{"formula": "Mn3PtS8", "sg": "R-3m", "case": "sheet, 1 layer", "xc": "rVV10", "E_vac − E_CBM [eV]": 5.8}
{"formula": "La₆ZnIn₅ intermetallic", "sg": "Cmmm", "case": "(100) facet, film thickness 8.2 Å", "xc": "HSE", "density of states within about 0.2 eV of the Fermi energy [states/eV per atom]": 0.751}
{"formula": "titanium chromium aluminum carbide Ti₃CrAl₂C₂", "sg": "P3m1", "case": "scandium replacing titanium (Sc_Ti) (site 3 of 3), 1 of 12 replaced", "xc": "GGA-PBEsol", "substitution energy [eV]": 0.9}
{"formula": "orthorhombic antiperovskite Ba₃SiO", "case": "neutral vacancy on the silicon sublattice (V_Si), 40 atoms/cell", "xc": "HSE", "theoretical largest spacing between adjacent energy levels near the Fermi level [eV]": 0.571, "theoretical energy of the lowest unoccupied state relative to the highest occupied state [eV]": 0.000, "experiment": "undoped Ba3SiO (orthorhombic inverse perovskite, Pnma): band gap 0.62 eV (ceramic, 300 K, diffuse reflectance)"}
{"formula": "In₆GaBi₂ intermetallic", "case": "film with its surfaces parallel to the (001) planes, thickness ≈ 8 Å, indices referred to the ordered cell", "xc": "AM05", "density of states within about 0.2 eV of the Fermi energy [states/eV per atom]": 0.448}
{"formula": "ScSbSe3", "sg": "R3m", "xc": "r2SCAN+rVV10", "mean atomic volume [Å3/atom]": 26}
{"formula": "TiPt₂Ga intermetallic", "sg": "Pmmn", "case": "neutral gallium on the titanium site (Ga_Ti), 32 atoms per supercell, pure elements as reference", "xc": "r²SCAN", "formation enthalpy [eV]": 1.7}
{"formula": "tantalum arsenide Ta₃As", "sg": "I4̄", "case": "(100) facet, film thickness 12.9 Å", "xc": "r²SCAN", "surface energy [J/m^2]": 2.4}
{"formula": "Au₆Cu₅ intermetallic", "sg": "Immm", "case": "cadmium replacing gold (Cd_Au) (next to 5 Au and 6 Cu), 1 of 18 replaced", "xc": "r²SCAN", "substitution energy [eV]": -0.2}
{"formula": "tantalum vanadium carbide TaV₅C₄", "sg": "C2/m", "case": "(100) facet, film thickness 18.4 Å", "xc": "HSE", "remark": "doubtful: it includes the strain energy of another functional's geometry", "surface energy [J/m^2]": 2.6}
{"formula": "PdPt₃P₂Te₆", "sg": "C2/m", "xc": "r2SCAN-L", "remark": "doubtful: it includes the strain energy of another functional's geometry", "excess enthalpy over a mechanical mixture of P3̄m1 Pd₂PTe₃ and P3̄m1 Pt₂PTe₃ [meV atom⁻¹]": 3.157}
{"formula": "rubidium potassium silver antimonide RbK₂Ag₃Sb₂", "sg": "R3̄m", "case": "zinc replacing silver (Zn_Ag), 1 of 12 replaced", "xc": "r²SCAN", "unit-cell parameter a [angstrom]": 6.217, "lattice parameter c [angstrom]": 22.84, "avg. dopant–NN distance (2 neighbors) [angstrom]": 2.571, "per-atom volume change ΔV/V0 [%]": -0.564}
{"formula": "sodium lanthanum selenide NaLaSe₂", "sg": "R3̄m", "case": "(112̄0) facet, film thickness 13.0 Å", "xc": "HSE", "theoretical minimum vertical band gap [eV]": 2.718}
{"formula": "Fe₂RhAu intermetallic", "case": "film with its surfaces parallel to the (100) planes, ~8 Å slab cut parallel to the {110} planes of the tetragonal parent structure", "xc": "r²SCAN", "total magnetic moment per atom [Bohr magnetons per atom]": 1.8}
{"formula": "zinc antimonide ZnSb₂", "sg": "P4₃2₁2", "xc": "HSE", "theoretical largest spacing between adjacent energy levels near the Fermi level [eV]": 1.357, "theoretical energy of the lowest unoccupied state relative to the highest occupied state [eV]": 1.357}
{"formula": "calcium lanthanum ruthenium oxide Ca₂LaRuO₆", "sg": "R3̄", "xc": "WC", "highest spin magnetic moment among all atomic sites [Bohr magnetons]": 1.886}
{"formula": "Cr3Si-type Nb₃Al", "xc": "AM05", "remark": "doubtful: it includes the strain energy of another functional's geometry", "E_f [eV per atom]": -0.2, "experiment": "formation enthalpy -77 kJ/mol (powder, 298 K, Knudsen effusion vapour pressure)"}
{"formula": "Ta₇Cr intermetallic", "sg": "R3̄m", "xc": "r²SCAN", "density of states within about 0.4 eV of the Fermi energy [states/eV per atom]": 1.200}
{"formula": "titanium platinum nickel germanide Ti₃Pt₂NiGe₃", "sg": "P3m1", "case": "(112̄0) facet, film thickness 4.1 Å", "xc": "r²SCAN", "mean distance to the closest neighbouring atom [angstrom]": 2.389, "extent of the slab's atomic coordinates along the surface normal [angstrom]": 2.374, "separation of the closest pair of atoms [angstrom]": 2.216}
{"formula": "MgScPt intermetallic", "case": "film with its surfaces parallel to the (001) planes, thickness ≈ 8 Å, indices referred to the ordered cell", "xc": "GGA-PBEsol", "theoretical energy gap [eV]": 0.0}
{"formula": "calcium tungsten oxide CaWO₄", "sg": "C2/c", "case": "tantalum replacing tungsten (Ta_W), 1 of 4 replaced", "xc": "LDA+U", "total spin moment per cell [Bohr magnetons]": 1, "highest spin magnetic moment among all atomic sites [Bohr magnetons]": 0.122}
{"formula": "CaAg₂GeS₄", "sg": "I222", "xc": "EV93", "median optical transition energy E_med [eV]": 5.777}
{"formula": "bridgmanite (MgSiO₃)", "case": "cobalt replacing magnesium (Co_Mg), 1 of 8 replaced", "xc": "MVS", "total spin moment per cell [Bohr magnetons]": 2.999, "highest spin magnetic moment among all atomic sites [Bohr magnetons]": 2.697}
{"formula": "SrSiO₃", "sg": "Pm3̄m", "case": "molybdenum replacing silicon (Mo_Si), 1 of 8 replaced", "xc": "HSE", "remark": "doubtful: the run may have ended in a false, metastable or unconverged electronic or spin state", "theoretical energy of the lowest unoccupied state relative to the highest occupied state [eV]": 1.647}